GGA-PBEsol predicts that SrBiBS4 [C2/m, monoclinic] has a mean atomic volume of 22.2 Å³/atom.
In the lab, CsCuO (Ama2) shows a volume of 25.60 Å³/atom (diffraction). vdW-DF3-opt1 gives CsCuO [I4/mmm] a mean atomic volume of 23.3 Å³/atom.
r²SCAN predicts that CsHSe [P21/m, monoclinic] has a mean atomic volume of 34.3 Å³/atom.
HSE predicts that PtNiCuRu [Imm2] has a mean atomic volume of 12.8 Å³/atom.
SevenNet-l3i5 (machine-learned potential) predicts that HfNb2MoB4 [C2/m] has a mean atomic volume of 12.6 Å³/atom.
PET-MAD-S 1.6 (machine-learned potential) gives Fr2Sb3 [Fmmm] a mean atomic volume of 52.1 Å³/atom.
r²SCAN predicts that CsBr2F [P4/mmm, tetragonal] has a mean atomic volume of 33.4 Å³/atom.
GGA-PBEsol gives TiRu3RhAl3 [P4mm, tetragonal] a mean atomic volume of 13.5 Å³/atom.
HSE gives TaNb2Se3 [R32, rhombohedral] a mean atomic volume of 17.3 Å³/atom.
SCAN+rVV10 gives Ga2TeSe [P2/m, monoclinic] a mean atomic volume of 27.5 Å³/atom.
GGA-PBEsol predicts that MgLa2IrRh2Ga4 [I212121, orthorhombic] has a mean atomic volume of 19.1 Å³/atom.
PET-OMat-S (machine-learned potential) gives Tl2TeCl4I2 [I4/m, tetragonal] a mean atomic volume of 36.3 Å³/atom.
PET-OMAD-S (machine-learned potential) gives Zr8OsRu [P-1, triclinic] a mean atomic volume of 20.0 Å³/atom.
PET-OMAD-S (machine-learned potential) predicts that CuRu2PtZn [C2/c] has a mean atomic volume of 13.3 Å³/atom.
PET-OMat-S (machine-learned potential) gives Rh2Ga2Ge [C2/m, monoclinic] a mean atomic volume of 16.1 Å³/atom.
PET-MAD-S 1.6 (machine-learned potential) gives tetragonal CsAuBr3 perovskite a mean atomic volume of 34.8 Å³/atom.
GGA-PBEsol predicts that NbVO5 [P-1, triclinic] has a mean atomic volume of 11.0 Å³/atom.
PET-OMat-S (machine-learned potential) gives Ba8Zn4N4SbAs2P [Cm, monoclinic] a mean atomic volume of 27.4 Å³/atom.
MACE-MPA-0 (machine-learned potential) predicts that Ac4O4BrCl3 [I4mm, tetragonal] has a mean atomic volume of 22.3 Å³/atom.
PET-OMat-S (machine-learned potential) predicts that Ti4CdAg [Pmmn, orthorhombic] has a mean atomic volume of 17.8 Å³/atom.
When UO2Cl2 (Pnma) is measured, the volume is 20.99 Å³/atom (diffraction). LDA+U gives UO2Cl2 [R-3m, rhombohedral] a mean atomic volume of 18.8 Å³/atom.
PET-OMat-S (machine-learned potential) predicts that La3Cu4In4 [I-43m, cubic] has a mean atomic volume of 23.4 Å³/atom.
rev-vdW-DF2 predicts that TiAsS4 [P2/m, monoclinic] has a mean atomic volume of 19.8 Å³/atom.
GGA-PBEsol gives HfTiAsP [P-3m1] a mean atomic volume of 17.0 Å³/atom.